First-principles data

Q: What does PBE give for Ba3SrSi8 (R32, rhombohedral)?
A: The volume per atom is 25.1 Å³/atom.

Task: estimate the WC result for the HfZr2N3(001) surface (I4/mmm, tetragonal) (film thickness 20.6 Å) (remark: doubtful: it includes the strain energy of another functional's geometry).
Answer: E_surf 1.67 J/m²

Task: estimate the LDA result for an Ir-for-Pt substitution (11-fold site) in Pt5SbSi (P4/mmm, tetragonal) (with 20% iridium).
Answer: a 3.941 Å, unit-cell parameter c 7.006 Å, mean dopant–neighbour distance over the 2 closest atoms 2.441 Å and relative change in volume per atom -1.120 %

Q: What does PBE+D3(BJ) give for ReMoS2Se2 (C2/m, monoclinic)?
A: The E_form is -0.57 eV/atom.

Q: What does PBEsol give for 3C-Ag?
A: The Poisson's ratio (Voigt–Reuss–Hill average) is 0.344, the polycrystalline longitudinal elastic wave velocity v_l is 4.054 km/s, the transverse acoustic velocity v_T in polycrystalline form is 1.974 km/s and the Debye temperature derived from elastic moduli is 258.6 K.
Experiment gives Ag (Fm-3m) a Poisson's ratio of 0.367 (isotropic), a longitudinal speed of sound of 3650 m/s (298 K), a transverse speed of sound of 1.61 km/s (polycrystal, 295 K) and a Debye temperature of 215 K (representative value).

Q: What does PBE give for the Fe2CoNi(100) surface (I-4m2, tetragonal) (film thickness 7.0 Å)?
A: The N(E) within ~0.2 eV of E_F is 1.055 states/eV per atom, the spin polarisation of the electronic states near the Fermi level is -67.24 % and the largest local spin magnetic moment μ_spin is 2.953 μB.

Q: What does PET-OMAD-S+D3(BJ) (machine-learned potential) give for the (100) surface of ScNbO4 (Pmn21) (6.8 Å film)?
A: The E_surf is 1.43 J/m².

Q: What does HSE03 give for HfTiO4 (I-4m2, tetragonal)?
A: The calculated min. direct gap is 3.713 eV.